DFT results

r2SCAN run on tetragonal InNbTa (space group No. 107), (100)-oriented surface, 6.9 Å thick film finished: mean nearest-neighbour (NN) spacing = 2.760 Å, height difference between the highest and lowest nuclei in the film = 5.243 Å, shortest nearest-neighbor distance = 2.660 Å
PBEsol run on orthorhombic Ga2PdY (space group No. 63) finished: formation enthalpy = -0.9 eV atom⁻¹
optB88-vdW run on TaPt4Zn3 (space group P4/mmm) (remark: doubtful: it includes the strain energy of another functional's geometry) finished: formation enthalpy = -0.6 eV atom⁻¹
HSE06 run on tetragonal CCrFe2Sn (space group No. 123) finished: mean density of states in a window of roughly ±0.4 eV centred on EF = 0.355 states/eV per atom, spin polarization near EF = -31.11 %, largest local spin magnetic moment μ_spin = 2.784 μB
LAK run on δ-chromium metal, substitutional Al impurity (12-fold site), 1 out of 32 (remark: doubtful: it includes the strain energy of another functional's geometry) finished: substitutional energy = -0.2 eV
r2SCAN run on hexagonal SnYbZn (space group No. 186), (11-20)-oriented surface, 9.2 Å thick film finished: mean nearest-neighbour (NN) spacing = 2.803 Å, height difference between the highest and lowest nuclei in the film = 7.205 Å, shortest nearest-neighbor distance = 2.711 Å
mBEEF run on MgTe (space group F-43m), Au substituting for Mg, 1 in 27 finished: total magnetization of the cell = 0.999 μB, largest local spin magnetic moment μ_spin = 0.185 μB
r2SCAN run on monoclinic Ge3Te4 (space group No. 12) finished: shortest nearest-neighbor distance = 2.817 Å
r2SCAN run on Ta8Pt (space group Fmmm), (001) surface, 13.6 Å film finished: WF = 4.8 eV
PBEsol+SOC run on calcium titanate-type magnesium aluminum oxide, Na substitutional on Al, with 25% sodium finished: total magnetization of the cell = 1.999 μB, largest local spin magnetic moment μ_spin = 0.544 μB, maximum absolute local orbital moment = 0.004 μB
GAM run on trigonal Al2CaLaSi2 (space group No. 164), neutral Ca-site vacancy, 24-site supercell (remark: doubtful: it relaxed to a cell whose proportions differ from the given one's by over 8%) finished: mean density of states in a window of roughly ±0.4 eV centred on EF = 0.532 states/eV per atom
r2SCAN run on trigonal Rb2S4ScY (space group No. 164), (11-20)-oriented surface, 5.9 Å thick film finished: specific surface energy = 0.7 J m⁻²
PBEsol run on tetragonal AgAu6In2 (space group No. 136), (100)-oriented surface, 13.3 Å thick film finished: specific surface energy = 1.1 J m⁻²
DD-r2SCANH run on monoclinic BrCeCs2I5 (space group No. 8) finished: calculated E_gap = 2.5 eV
DD-r2SCANH run on MgCdTe2 (space group R3m) finished: calculated width of the largest electronic gap close to EF = 2.594 eV, calculated highest occupied to lowest unoccupied eigenvalue gap = 2.594 eV
LDA run on monoclinic Ag2CuSn (space group No. 6) (remark: doubtful) finished: mean density of states in a window of roughly ±0.4 eV centred on EF = 0.254 states/eV per atom
HSE06 run on tetragonal Nb5W2 (space group No. 139), (100)-oriented surface, 4.8 Å thick film (remark: doubtful: it includes the strain energy of another functional's geometry) finished: specific surface energy = 2.9 J m⁻²
rev-vdW-DF2 run on Sr2FeO3Br (space group P4/nmm) finished: atomic volume = 17 A^3/atom [measured: volume = 16.72 Å³/atom (diffraction)]
PBEsol run on orthorhombic CrRh (space group No. 65) finished: minimum optical phonon frequency ω_min at the Γ point (imaginary modes negative) = 113.3 1/cm
r2SCAN run on SrPdNiAl5 (space group Imm2) finished: calculated E_gap = 0.0 eV
PBEsol run on monoclinic Ag4CdGe2Se6Te2Zn (space group No. 6) finished: calculated E_gap = 0.0 eV
PET-OMat-S+D3(BJ) (machine-learned potential) run on rhombohedral AlNaO6Pb2 (space group No. 146), neutral antisite Na on the Al sublattice, 40-atom simulation cell, with respect to the elemental phases finished: E_form = 7.8 eV
GAM run on monoclinic AgAuCuIn3 (space group No. 12) finished: calculated E_gap = 0.0 eV
HSE06 run on Cd3Hg2SeTe4 (space group R3m), (11-20) surface, 9.1 Å film finished: ionization energy = 5.7 eV